First-principles data

KLiHgAs (R3m, #160) / r2SCAN / volume: 26.8 A^3/atom
HfPd2Co (P4/mmm, #123) / MS2 / volume: 14.6 A^3/atom
ZrPt6Ag (P4/mmm, #123) / MS-PBEl / volume: 15.6 A^3/atom
Ta7Mo (R-3m, #166), +2.4% uniaxial strain parallel to [1-100] / PBEsol / volume: 17.4 A^3/atom
IrRhPt4Al8 (P2/m, #10) / optPBE-vdW / volume: 15.6 A^3/atom
brookite TiO2 (Pbca), +1.5% uniaxial strain along [100] / PBEsol / volume: 10.7 A^3/atom [lab value: unstrained TiO2 (Pbca): volume = 10.72 Å³/atom (diffraction)]
NaBeAs (P6_3/mmc, #194), +1% (10-10) biaxial strain / LDA / volume: 18.0 A^3/atom [lab value: unstrained NaBeAs (P63/mmc): volume = 18.85 Å³/atom (diffraction)]
CV2 (P-3m1, #164), -1% (11-20) biaxial strain / LDA / volume: 10.2 A^3/atom [lab value: unstrained CV2 (Pbcn): volume = 10.99 Å³/atom (diffraction)]
YMnFeSi2 (F222, #22), 12 GPa / PBEsol / volume: 13.8 A^3/atom
TiWMn (I4mm, #107), +1% (110) biaxial strain / mBEEF / volume: 14.0 A^3/atom
ordered AlSe0.75S0.25 (P3m1, #156) / rev-vdW-DF2 / volume: 24.2 A^3/atom
Fe4PtNi (P6/mmm, #191), -1% (0001) biaxial strain / PBEsol / volume: 11.2 A^3/atom
Nb2MoAl (Fm-3m, #225) / SOGGA11 / volume: 16.7 A^3/atom
MnS6F2 (C2/m, #12) / r2SCAN+rVV10 / volume: 18.4 A^3/atom
Sc3Y2Al2N7 (R3m, #160) / r2SCANh+SOC / volume: 11.3 A^3/atom
HfTi5C4 (P3m1) / GFN1-xTB (tight binding) / volume: 12.7 A^3/atom